Computed values

HSE run on BiNbO4 (bismuth orthoniobate) in I4_1/a, No. 88 finished: calculated bandgap energy = 4.0 eV; vs measured: BiNbO4 (phase not stated): band gap = 2.6 eV
HSE run on Mg5Po3Te2 in Cmc21 finished: calculated bandgap energy = 2.4 eV
HSE run on NaPS3 in P2_1, No. 4 finished: calculated bandgap energy = 3.9 eV
r²SCAN run on Ca4GdO(BO3)3 (calcium gadolinium oxoborate) in Cm, No. 8 finished: calculated bandgap energy = 5.0 eV
HSE run on CsScI3 in P6_3/mmc, No. 194 finished: calculated bandgap energy = 0.8 eV
r²SCAN run on ThFe2 in Fd-3m finished: calculated bandgap energy = 0.0 eV
GGA-PBE run on Cs2TlSn2 in C2/c, No. 15 finished: calculated bandgap energy = 0.9 eV
evGW0 run on Cs2NaVTe4 in C2 finished: calculated bandgap energy = 2.1 eV
r²SCANh run on K2AgF6 in I4/mmm, No. 139 finished: calculated bandgap energy = 1.5 eV
r²SCAN+rVV10 run on Ca2BeCrN4 in I-4, No. 82 finished: calculated bandgap energy = 1.7 eV
r²SCAN0 run on orthorhombic NaClO4 in Cmcm finished: calculated bandgap energy = 9.4 eV
HSE run on RhSbO4 in Cmmm, No. 65 finished: calculated bandgap energy = 1.0 eV
HSE run on chalcopyrite InGaP2 in I-42d, No. 122 finished: calculated bandgap energy = 2.0 eV; vs measured: InGaP2 (phase not stated): band gap = 1.83 eV (p-type)
r²SCAN run on Ni9H in P-3m1, No. 164 finished: calculated bandgap energy = 0.0 eV
r²SCAN+U run on NiSnWO6 in P312, No. 149 finished: calculated bandgap energy = 2.9 eV
GGA-PBE run on Ta3B7 in P6/m, No. 175 finished: calculated bandgap energy = 0.0 eV
r²SCAN run on Li3Ga3(BO3)4 in I-43d, No. 220 finished: calculated bandgap energy = 4.7 eV
HSE run on Rb2LiVO4 in Cmc2_1, No. 36 finished: calculated bandgap energy = 5.6 eV; vs measured: band gap = 3.8 eV (orthorhombic Cmc21, powder, UV-vis-NIR diffuse reflectance)
HSE run on NaV2O5 in Pmmn finished: calculated bandgap energy = 1.5 eV; vs measured: optical gap = 0.9 eV (single crystal, 300 K, ellipsometry)
HSE run on Cu3TaTe4 (copper tantalum telluride) in P-43m, No. 215 finished: calculated bandgap energy = 1.8 eV
GGA-PBE run on shandite-type Co3InSnS2 finished: calculated bandgap energy = 0.0 eV
HSE run on Hg2TeI2 in Cc finished: calculated bandgap energy = 2.2 eV
r²SCAN run on RbPrO2 in Cmcm, No. 63 (remark: 4f levels left out) finished: calculated bandgap energy = 3.2 eV
GGA-PBE run on CoO2 in P-3m1 finished: calculated bandgap energy = 0.0 eV